Simulation summary

At the r²SCAN+U level, Mn7 O14 Si3 (P21) shows a formation enthalpy of -2.42 eV atom⁻¹.

At the r2SCAN level, Al1 Cu1 Ir1 Zr1 (F-43m) shows a modulus of elasticity in shear of 36.5 GPa, a Young's modulus E of 102 GPa, a Poisson's ratio ν of 0.40, a calculated density of 9.99 g/cm³, a B of 178 GPa and an A^U of 0.19.

According to r²SCAN+rVV10 shifted to the HSE06 gap, As2 Ca1 Ce1 (R-3m) has a calculated energy difference ΔE (absorption onset minus band gap) of 0.54 eV, an energy at which direct absorption first reaches 10 per micrometre of 1.77 eV, a direct optical absorption coefficient α at λ = 589 nm of 39 per μm and an ideal solar cell efficiency for a 0.5 μm thick absorber with direct absorption only of 18.0 %.

At the r²SCAN+U level, Hf1 Mn1 O6 Ta1 (P42nm) shows a calculated density of 8.07 g/cm³.

At the r²SCAN+rVV10 level, Cl6 K2 Pb1 Tl1 (P21/c) shows an average atomic basin volume of potassium from Bader analysis of 21.8 Å^3, an average atomic basin volume of thallium from Bader analysis of 23.5 Å^3, an average atomic basin volume of lead from Bader analysis of 23.1 Å^3 and an average atomic basin volume of chlorine from Bader analysis of 34.9 Å^3.

Experimentally, C2 N2 Ni1 S2 (C2/m) has a bulk modulus of 17 GPa (295 K, synchrotron powder XRD to 4 kbar). At the r²SCAN+rVV10 level, C2 N2 Ni1 S2 (C2/m) shows a modulus of elasticity in shear of 16.5 GPa, a Young's modulus E of 41.9 GPa, a Poisson's ratio ν of 0.27, a calculated density of 2.66 g/cm³, a B of 23.3 GPa and an A^U of 5.5.

According to r2SCAN, Au5 Bi1 Mn1 (P4/mmm) has a largest magnetic moment from the spin density integrated over an atomic sphere of 4.37 μB.

At the r2SCAN level, Cu2 Se4 Tl2 Zr1 (C2/m) shows an electron effective mass along [010] of 0.23 m_0, an effective mass m_n* for electrons 23° away from the c axis of 0.67 m_0 and a m_e* (9° from [101]) of 2.8 m_0.

According to r²SCAN with spin–orbit coupling, Ca4S3Cl2 (C2/m) has a spin splitting of the valence band of 0.00 meV, a k-linear spin-splitting coefficient of the valence band of 0.00 eV Å, a conduction band spin-splitting energy of 0.00 meV and a SOC-induced spin-splitting parameter α (conduction band) of 0.00 eV Å.

At the r2SCAN level, Fe2Si3 (Pbcn) shows an electron mass parallel to the c-axis of 1.1 m_0, a m_e*[100] of 3.1 m_0 and an electron effective mass along [010] of 8.9 m_0.

At the r²SCAN shifted to the HSE06 gap level, Cs1 F4 (P21/c) shows a refractive index n (λ → ∞) of 1.70, an electronic dielectric constant of 2.91, a refractive index at a wavelength of 589 nm of 1.78, a zero-frequency electronic birefringence Δn(0) of 0.691, a birefringence at 589 nm of 0.824 and a reciprocal dispersive power of 12.

According to r2SCAN, Ga1 Sr6 Zn1 (I4/mmm) has a modulus of elasticity in shear of 12.3 GPa, a Young's modulus E of 30.1 GPa, a Poisson's ratio ν of 0.22, a calculated density of 3.28 g/cm³, a B of 18.0 GPa and an A^U of 0.26.

According to r2SCAN, Al2 Ca1 Pt1 (R3m) has a mean atomic volume of 21.4 Å^3/atom.

According to r2SCAN, Pd14 Ta1 Zr1 (P4/mmm) has a magnitude of the Ta quadrupole coupling constant of 523 MHz and a highest-frequency Ta NQR line of 112 MHz.

According to r2SCAN, ScZrNiPt (F-43m) has a Sc–Ni nearest-neighbor distance of 2.82 Å, a Sc–Pt nearest-neighbor distance of 2.82 Å and a Zr–Ni nearest-neighbor distance of 2.82 Å.

At the r²SCAN with spin–orbit coupling level, Co3 Ir1 (Pm-3m) shows a spin magnetization μ₀M of 1.68 T.

At the r2SCAN level, Fe1 Si1 Y2 (Amm2) shows a Fermi-level DOS projected onto Y 4d orbitals (per eV per Y atom) of 0.17, a Fermi-level DOS projected onto Fe 3d orbitals (per eV per Fe atom) of 0.12 and a Fermi-level DOS projected onto Si 3p orbitals (per eV per Si atom) of 0.11.

According to r2SCAN, C3 Ge3 Nb2 Ta4 (C2/c) has a Drude plasma frequency of 4.45 eV, a root-mean-square Fermi velocity of 5.93 ×10⁵ m/s, an interconnect figure of merit ρλ of 15.7 ×10⁻¹⁶ Ω m², a lowest Drude plasma frequency of 4.36 eV, a maximum plasma energy ħω_p of 4.61 eV and a ρ × λ (best axis) of 14.7 ×10⁻¹⁶ Ω m².

At the r2SCAN level, Ag1 In1 Mg2 S4 (I-42m) shows an energy separation between the two highest valence bands of 0.00 eV.

At the r2SCAN level, VCoAl5 (P4/mmm) (remark: metallic, and in good metals electrons carry most of the heat) shows a K/G of 1.37, a P-wave velocity V_P of 7.66 km s⁻¹, a transverse acoustic velocity of 4.66 km s⁻¹, a mean acoustic wave velocity of 5.15 km s⁻¹, a Debye temperature of 624 K and a κ_ph,min of 1.6 W m-1 K-1.

At the r2SCAN level, Zr3ZnIn (P21/m) shows an interband ε_2 at 3 eV of 15 and an interband ε_2 at 5 eV of 7.3.

According to r2SCAN, Au3 Zr2 (I4/mmm) has a Fermi-level DOS projected onto Zr 4d orbitals (per eV per Zr atom) of 1.15 and a Fermi-level DOS projected onto Au 5d orbitals (per eV per Au atom) of 0.12.

At the r²SCAN+rVV10 level, V3S2 (I4/mmm) shows a slope of ln(magnetic moment) vs. ln(volume) of 2.05 and a B of 46.3 GPa.

According to r2SCAN, O5 Sb1 Ta1 (C2/c) has an elastic stiffness C11 of 547 GPa, an elastic stiffness C12 of 66.5 GPa, an elastic stiffness C13 of 138 GPa, an elastic stiffness C22 of 457 GPa, an elastic stiffness C23 of 150 GPa and an elastic stiffness C33 of 329 GPa.